Simulation summary

Formula; Space group; Case; lab value; Functional; Remark; Result
bismuth telluride (Bi2Te3); #166; two-dimensional crystal, thickness of 2 layers; Bi2Te3 (R-3m): electron affinity 5.2 eV; LDA; -; electron affinity 4.6 eV
tungsten disulfide (WS2); #31; -; WS2 (hexagonal, P63/mmc): formation enthalpy -259.4 kJ/mol (298 K); PET-OMat-S (machine-learned potential); doubtful: it includes the strain energy of another functional's geometry; ΔH_f -0.6 eV atom⁻¹
SnGe3O8; #12; -; -; PBE; -; cell volume per atom 10 A^3/atom
EuSrAsI; #160; -; -; PBEsol; -; total magnetic moment per atom 1.7 μ_B/atom
Heusler LiAg2Sn; #225; (110) surface plane, 6.9 Å thin film; -; PBEsol; -; electron work function 4.3 eV
rock-salt AgBr; Fm-3m; -; a = 5.77 Å (fcc), density 6.473 g/cm³ (rock-salt); PBE; -; "unit-cell parameter a 5.839 Å; mass per unit volume 6.267 g/cc; nearest-neighbor distance averaged over all atoms 2.919 Å; mean nearest-neighbour (NN) distance of bromine for a coordination number of 6 2.919 Å"
Li3Al2GaO6; #12; -; -; MACE-MPA-0 (machine-learned potential); -; "shear modulus (VRH average) 95.94 GPa; polycrystalline Young's modulus (Hill) 237.4 GPa; maximum phonon frequency at Γ (simulation cell) 643.6 1/cm; excess enthalpy over a mechanical mixture of R-3m LiGaO2 and R-3m LiAlO2 3.078 meV per atom; isotropic Poisson ratio (VRH) 0.237; polycrystalline longitudinal sound velocity 8.473 km/s"
tetragonal germanium dioxide; -; P incorporated on the O sublattice, substituted fraction x = 1/16; undoped GeO2 (rutile, P42/mnm): band gap 4.68 eV (10 K, optical absorption); r2SCAN+rVV10; doubtful; computed widest band gap in the vicinity of the Fermi level 0.707 eV
ferroelectric lithium tantalate; #161; neutral missing Ta atom, 40-atom supercell; -; PBEsol; -; "net spin magnetisation per cell 4.999 μ_B; highest spin magnetic moment among all atomic sites 0.822 μ_B"
Ni3Sn; P63/mmc; Cd substituting for Sn, 1 in 6; -; PBE; doubtful: it includes the strain energy of another functional's geometry; substitution energy E_sub 0.7 eV
AlGaN2; -; two-dimensional crystal; -; HSE06; doubtful: it includes the strain energy of another functional's geometry; enthalpy of mixing from the two-dimensional end members AlN and GaN of the same structure type 2.887 meV per atom
ScAl3N4; Pm; -; -; revPBE; -; "computed widest band gap in the vicinity of the Fermi level 3.644 eV; computed gap between the highest occupied and lowest unoccupied levels 3.644 eV"